Computed values

According to PBEsol, a neutral Pd-on-In antisite defect (PdIn) in tetragonal RhPdIn2 intermetallic in P4/mmm (cell size N_atoms = 32) has a density of states N(E) averaged over approximately E_F ± 0.4 eV of 0.436 states/eV per atom.
According to optB88-vdW, a neutral Pd-on-Mg antisite (next to 2 Ca, 9 Mg and 1 Pd) in CaMg11Pd in P-1 (26-atom cell) has a density of states N(E) averaged over approximately E_F ± 0.4 eV of 0.480 states/eV per atom.
At the PBEsol+DMFT level, trigonal MoSe2Te4W2 in P3m1 shows a largest long-lived d-shell local moment in the paramagnetic state of 0.000 μB and a highest instantaneous on-site magnetic moment of the d electrons of 1.773 μB.
According to r2SCAN, a (010)-oriented surface of monoclinic Ba2CaNbO6 (barium calcium niobium oxide) in C2/m (d_slab = 5.9 Å) has a mean nearest-neighbour distance of 2.144 Å, a slab thickness between the outermost nuclei of 5.004 Å and a shortest interatomic contact of 1.858 Å.
At the PET-MAD-S 1.6 (machine-learned potential) level, tetragonal Pd7CuP2 (palladium copper phosphide) in I4/mmm shows a heat of formation of -0.4 eV atom⁻¹.
According to r2SCAN, a neutral H vacancy (VH) (site 2 of 2) in tetragonal CoH5Mg2 (cell size N_atoms = 32) has an average outward relaxation of the first-neighbor shell around the defect of 0.045 Å and a maximum host-atom displacement Δr_max of 0.120 Å.
At the LDA level, tetragonal Ge2Ni7Si (100) in I4/mmm (d_slab = 7.2 Å) shows a work function φ of 4.7 eV.
At the HISS level, a (001)-oriented surface of tetragonal Zr4Ag intermetallic in I4/mmm (d_slab = 10.6 Å) shows a density of states N(E) averaged over approximately E_F ± 0.2 eV of 0.846 states/eV per atom.
According to r2SCAN, a (010)-oriented surface of monoclinic FeRhS4 (iron rhodium sulfide) in P2_1/c (d_slab = 11.0 Å) has a γ_surf of 0.5 J/m^2.
According to r2SCAN, tetragonal Pt5Al intermetallic in P4/mmm has a volume of 15 Å^3/atom.
According to LDA, Li3TaNb2Co3Al3 in Imm2 (remark: doubtful: it includes the strain energy of another functional's geometry) has a mixing energy relative to LiTaCoAl and LiNbCoAl in the F-43m structure of -0.335 meV per atom.
According to HSE06+D3(BJ), a nanosheet of rhombohedral GeP in R-3m (number of layers: 4) has a theoretical min. direct gap of 1.872 eV. In the lab, bulk GeP (C2/m) shows a band gap of 0.9 eV.
At the HISS level, tetragonal Br2Cl4PtTl2 (101) in I4/mmm (d_slab = 17.1 Å) shows an E_vac − E_CBM of 4.7 eV.
According to PBEsol+D3, a substitutional As impurity at the Te site (AsTe) in orthorhombic Rb2ZnTe2 (rubidium zinc telluride) in Ibam (1 out of 12) (remark: doubtful: it includes the strain energy of another functional's geometry) has a substitutional energy of 1.9 eV.
At the PBEsol level, W2B2C in Imm2 shows a theoretical energy gap of 0.0 eV.
According to vdW-DF-cx, Al substituting for Bi in SrBi2O6 in P-31m (1 in 6) has a theoretical largest gap near E_F of 0.807 eV and a theoretical ε(lowest unoccupied) − ε(highest occupied) of 0.031 eV. Measurements on undoped SrBi2O6 (P-31m) find an optical gap of 1.93 eV (diffuse reflectance).
At the LDA level, trigonal BiGe2ScSe5 in P3m1 shows a density of states N(E) averaged over approximately E_F ± 0.4 eV of 0.228 states/eV per atom.
At the LDA level, a (100)-oriented surface of tetragonal CaCo2P2 (calcium cobalt phosphide) in P4/nmm (d_slab = 15.4 Å) shows a density of states N(E) averaged over approximately E_F ± 0.2 eV of 0.625 states/eV per atom.
At the MVS level, cubic MnZn12 intermetallic in Im-3 shows a density of states N(E) averaged over approximately E_F ± 0.4 eV of 0.366 states/eV per atom, a spin polarisation of the electronic states near the Fermi level of -12.15 % and a largest on-site spin moment of 3.392 μB.
According to r2SCAN, a (001)-oriented surface of orthorhombic Cr3C (chromium carbide) in Pnma (d_slab = 6.7 Å) has a theoretical energy gap of 0.0 eV.
According to PBE0, Ge substituting for P in KPO2F2 in Pnma (1 in 4) has a theoretical largest gap near E_F of 3.725 eV, a theoretical ε(lowest unoccupied) − ε(highest occupied) of 2.842 eV, a total magnetic moment per cell of 1 μB and a largest on-site spin moment of 0.453 μB.
At the r2SCAN level, Ge substituting for B in In2BNP2 in P3m1 (1 in 4) shows a density of states N(E) averaged over approximately E_F ± 0.4 eV of 0.115 states/eV per atom.
At the rev-vdW-DF2 level, monoclinic HfZr2TaSe8 (hafnium zirconium tantalum selenide) in P2/m shows a density of states N(E) averaged over approximately E_F ± 0.4 eV of 0.313 states/eV per atom.
According to PBEsol, a neutral Ti vacancy (VTi) in hexagonal Ti2ZnAl3 intermetallic in P6_3/mmc (36-atom supercell, referenced to the pure elements) has a ΔE_f of 2.7 eV.